[PBEsol] Cu3Au-type MnNi3, +1% strain applied along the [001] axis: calculated energy band gap = 0.0 eV [expt.: unstrained MnNi3 (ordered fcc, Pm-3m): band gap = 0 eV (metallic, no gap)]
[LDA] LiAgGa2Se4 in I-4: E_f = -0.6 eV/atom
[LDA] Ba2GeSiN4 in I-4: calculated energy band gap = 2.3 eV
[PBEsol on HSE06 bands + SOC] ordered Si0.5Ge0.5 in Pmma (remark: doubtful): electron mobility averaged over all directions at 300 K = 636.6 cm² V⁻¹ s⁻¹, average electron mobility in the strained plane at 300 K = 745.1 cm² V⁻¹ s⁻¹, out-of-plane electron mobility at 300 K under in-plane strain = 419.7 cm² V⁻¹ s⁻¹, p-type carrier mobility at 300 K (orientational average) = 2645 cm² V⁻¹ s⁻¹, ⟨μ_h⟩ in the strained plane (300 K) = 3621 cm² V⁻¹ s⁻¹, μ_h (300 K, perpendicular to the strained plane) = 694.5 cm² V⁻¹ s⁻¹
[PET-OMat-S (machine-learned potential)] PbHgS2 in Pmc2_1, same cell size and shape as CdHgS2 (remark: without LO-TO splitting): maximum zone-center phonon frequency (no LO-TO splitting) = 275 cm-1
[PBEsol] CsTaOBr4 in C2 (remark: doubtful): average electron effective mass = 1.94 m0
[r2SCAN] Mg2C3 in C2/m, +1.5% (100) biaxial strain (remark: without LO-TO splitting): maximum zone-center phonon frequency (no LO-TO splitting) = 1726 cm-1
[r2SCAN] In4Al3PAs6 in R3m: volume = 26 Å³ per atom
[AM05] TiRh2Al3 in P4/mmm: E_f = -0.8 eV/atom
[HSE06] Mg2Hg2Te3Se in Fmm2: calculated energy band gap = 1.3 eV
[PET-MAD-S 1.6 (machine-learned potential)] Sn5C3Si2 in Cm: G_VRH = 43.82 GPa, VRH Young's modulus = 110.9 GPa, polycrystalline Poisson's ratio ν (Hill average) = 0.266, longitudinal wave velocity of the polycrystalline aggregate = 4.911 km/s, polycrystalline shear wave velocity = 2.774 km/s, Θ_D (elastic) = 338.4 K
[OFR2] Hf4PdPt3Ge4 in P-43m: volume = 19 Å³ per atom
[PBEsol] Co5Al in Amm2: volume = 11 Å³ per atom
[PET-OMat-S (machine-learned potential)] VCo2 in Immm: G_VRH = 68.07 GPa, VRH Young's modulus = 182.7 GPa, polycrystalline Poisson's ratio ν (Hill average) = 0.342, longitudinal wave velocity of the polycrystalline aggregate = 5.864 km/s, polycrystalline shear wave velocity = 2.876 km/s, Θ_D (elastic) = 427.8 K
[r2SCAN] orthorhombic RuB2, -0.5% (010) biaxial strain: electron-phonon mass enhancement parameter λ = 0.390, 300 K electron mean free path = 9.180 nm [expt.: unstrained RuB2 (Pmmn): electron–phonon coupling constant = 0.37 (polycrystal, by McMillan's formula, McMillan formula)]
[HSE06] Cs2ScAlTe4 in C2, +3% (001) biaxial strain: calculated minimum vertical band gap = 2.936 eV
[PET-OMAD-S (machine-learned potential)] ordered PbS0.4Se0.6 in I4/mmm: volume = 27 Å³ per atom
[PET-OMat-S (machine-learned potential)] LaZn3Si in I4mm: E_f = -0.5 eV/atom
[r²SCANh] AuHg2BSe2S2 in Pmn2_1: calculated minimum vertical band gap = 1.508 eV
[PET-OMat-S (machine-learned potential)] Zr2MnCo6Sn3 in Immm: lowest optical phonon frequency at Γ (imaginary shown as negative) = 101.7 cm-1
[PET-OMAD-S (machine-learned potential)] Hf5TiS6 in P-62m, +2% (0001) biaxial strain: volume = 17 Å³ per atom
[r2SCAN] NaLiHfF6 in P312: E_f = -3.7 eV/atom
[PBEsol+DMFT] Ni2InSn in P6_3/mmc: largest persistent d-electron local moment in the paramagnet = 0.009 Bohr magnetons, largest equal-time local magnetic moment of any d shell = 0.947 Bohr magnetons, mass enhancement factor = 1.224
[optB88-vdW] LiAg3I4 in I-42m: E_f = -0.8 eV/atom